* Fe₃Pt₂Ni (space group P4/mmm, #123), (110) face, 5.6 Å slab: HSE06 work function 4.70 eV
* CdHgZn4S6 (space group P3m1), neutral H interstitial, 36-atom cell: sX-LDA (remark: doubtful) net spin moment of the cell 0.500 μB, largest spin moment on one atom 0.123 μB
* ScPdNiGa (space group F-43m, #216), (110) face, 4.3 Å slab: r²SCAN density of states within about 0.2 eV of the Fermi level 0.590 states/eV per atom
* BaAg₃Sn (space group I4mm, #107), (100) face, 5.0 Å slab: r²SCAN computed band gap 0.00 eV
* ordered In₀.₂₅Ga₀.₇₅N (space group Pmm2, #25): GW (G0W0 from r2SCAN) computed widest gap near the Fermi level 1.882 eV, computed gap between filled and empty levels 1.882 eV [measured: In0.25Ga0.75N (alloy, wurtzite, P63mc): band gap 2.71 eV (film, spectroscopic ellipsometry)]
* YFBr2, sheet: HSE06 lattice constant a 4.122 Å, lattice constant b 4.320 Å, height between the outermost atoms 3.834 Å
* Ca2LaAlN (space group P4/mmm): TM density of states within about 0.4 eV of the Fermi level 0.805 states/eV per atom
* ErPdBi (space group F-43m): PBEsol lattice constant a 6.641 Å, density 10.95 g/cm³, mean distance to the nearest neighbour 2.876 Å, mean distance from Er to its 4 nearest neighbours 2.876 Å [measured: a = 6.595 Å (300 K, powder X-ray diffraction)]
* Sr₅Cu₂O₈ (space group I4/mmm, #139), neutral interstitial boron (Bᵢ), periodic cell with 45 atoms: r²SCAN (remark: doubtful: the moment doesn't fit the electron count, so bands are partly filled on this k-mesh) net spin moment of the cell 0.778 μB, largest spin moment on one atom 0.206 μB
* YScAgCu (space group P4mm, #99), (110) face, 4.8 Å slab: HSE06 (remark: doubtful: it includes the strain energy of another functional's geometry) surface energy 1.12 J/m²
* PdTa₂S₄Se₂ (space group C2/m, #12): r2SCAN+D3(BJ) lattice constant a 12.15 Å, lattice constant b 3.303 Å, lattice constant c 9.982 Å, density 6.882 g/cm³, mean distance to the nearest neighbour 2.424 Å, β of the conventional cell 114.7 °
* Cu3Au-type Pt₃Sn, indium on the platinum site (InPt), 1 of 24 replaced: r²SCAN substitution energy 0.74 eV
* Al₃B₅N₅P₃ (space group Cm, #8), atomically thin sheet, 1 layer thick: LDA mean electron effective mass 0.67 electron masses
* Y₅Rh₂Pt (space group Fmmm, #69), neutral interstitial yttrium (Yᵢ), periodic cell with 32 atoms: MS-B86bl density of states within about 0.4 eV of the Fermi level 0.793 states/eV per atom
* NbMoCoAl₉ (space group P312, #149), neutral niobium on the aluminum site (NbAl) (site 1 of 4), 36-atom supercell, elemental reference states: MS0 (remark: doubtful: it includes the strain energy of another functional's geometry) formation energy -0.52 eV
* OsTlO₃ (space group R-3, #148): PBEsol (remark: without LO-TO splitting) highest zone-center phonon frequency 643 cm⁻¹
* Ca₄MgAg (space group P4/mmm, #123), cadmium on the silver site (CdAg), 1 of 4 replaced: PBEsol substitution energy -0.08 eV
* Cd₃Zn₃S₂Se₄ (space group P3m1, #156), neutral sulfur monovacancy (VS) (next to 4 Cd), 48-atom supercell, elemental reference states: r²SCAN formation energy 3.00 eV
* SrIrSiGe2 (space group Fmm2): rMS-RPBEl density of states within about 0.4 eV of the Fermi level 0.364 states/eV per atom
* ordered In₀.₂₅Al₀.₇₅As₀.₅P₀.₅ (space group Pmm2, #25): HSE06 computed band gap 1.74 eV
* Ru₂CuAl₆ (space group C2/m, #12): MACE-MPA-0 (machine-learned potential) formation energy -0.47 eV per atom
* ordered Zn₀.₅Cd₀.₅SnAs₂ (space group I-4, #82): MACE-MPA-0 (machine-learned potential) volume 27.8 Å³ per atom
* TiTaC₂ (space group P2/m, #10), vanadium on the titanium site (site 2 of 2), 1 of 6 replaced: SOGGA density of states within about 0.4 eV of the Fermi level 0.335 states/eV per atom
* Si5C (space group P-4m2), B substituting for C, 1 in 8: LDA density of states within about 0.4 eV of the Fermi level 0.086 states/eV per atom
* TiMoCN (space group P-3m1), neutral Ti vacancy (next to 6 C), 32-atom cell: OFR2 density of states within about 0.4 eV of the Fermi level 0.352 states/eV per atom
* AgZnBi (space group C2/m): AM05 density of states within about 0.4 eV of the Fermi level 0.269 states/eV per atom
* CsCl-type SmRh, neutral rhodium monovacancy (VRh), Sm-rich limit, 32-atom supercell: PBEsol formation energy -0.33 eV
* ilmenite-type ZnSnO₃ (space group R-3, #148), (10-11) face, 17.5 Å slab: vdW-DF-C09 electron affinity 5.35 eV
* spinel Lu₂FeS₄, gold on the iron site (AuFe), 1 of 4 replaced: PBEsol lattice constant a 10.68 Å, mean distance from the doped site to its 4 nearest neighbours 2.448 Å, change in volume per atom 1.459 %
* Ti₃Mo₂ (space group R-3m, #166), (0001) face, 4.6 Å slab: PBEsol density of states within about 0.2 eV of the Fermi level 1.483 states/eV per atom
* hexagonal WSi₂, palladium on the silicon site (PdSi), 1 of 18 replaced: r2SCAN+D3(BJ)-ATM computed gap between filled and empty levels 0.000 eV
* Rb₂TcF₆ (space group P-3m1, #164), neutral rubidium monovacancy (VRb), periodic cell with 27 atoms: r2SCAN+D3(BJ) (remark: doubtful: the average over energy may be far from the value at the Fermi level itself, and can even change the other way) density of states within about 0.4 eV of the Fermi level 0.962 states/eV per atom